At the r2SCAN level, Cs2F6Sn [#164] shows an average volume per atom of 19.3 Å^3/atom.
According to PBE, F4Fe2O3Zr [#53] has an average volume per atom of 19.3 Å^3/atom.
At the r2SCAN level, AlNi3 [#225] shows an average volume per atom of 11.0 Å^3/atom.
According to r2SCAN+rVV10, PS4Tl3 [#12] has an average volume per atom of 25.8 Å^3/atom. Experiment gives PS4Tl3 (Pnma) a volume of 26.53 Å³/atom (diffraction).
At the PBE level, B2PTa5 [#140] shows an average volume per atom of 13.8 Å^3/atom.
According to r2SCAN+rVV10, CrThS3 [Pnma] has an average volume per atom of 20.5 Å^3/atom.
According to r2SCAN+U, FeK2O4Si [#82] has an average volume per atom of 15.1 Å^3/atom.
According to r2SCAN, AsLiV [#129] has an average volume per atom of 16.1 Å^3/atom.
According to r2SCAN, BaCaO6Ti2 [#107] has an average volume per atom of 12.5 Å^3/atom.
At the r2SCAN+rVV10 level, Ag2HgO2 [C2/c] (no spin) shows an average volume per atom of 16.2 Å^3/atom. As measured, Ag2HgO2 (P43212) has a volume of 16.05 Å³/atom (diffraction).
At the r2SCAN+U+rVV10 level, Cl6FePd [#5] shows an average volume per atom of 23.3 Å^3/atom.
According to r2SCAN+rVV10, Gd(OH)2Cl·H2O [C2/m] has an average volume per atom of 11.1 Å^3/atom.
According to r2SCAN+U, Cs7F11Mn2 [#139] has an average volume per atom of 22.0 Å^3/atom.
According to PBE, Ir3OsRh2Ru2 [#65] has an average volume per atom of 14.2 Å^3/atom.
According to r2SCAN+rVV10, Cs2PtI4 [P4/mmm] has an average volume per atom of 48.7 Å^3/atom.
At the r2SCAN+rVV10 level, NbSi2N4 [P-3m1] shows an average volume per atom of 10.6 Å^3/atom.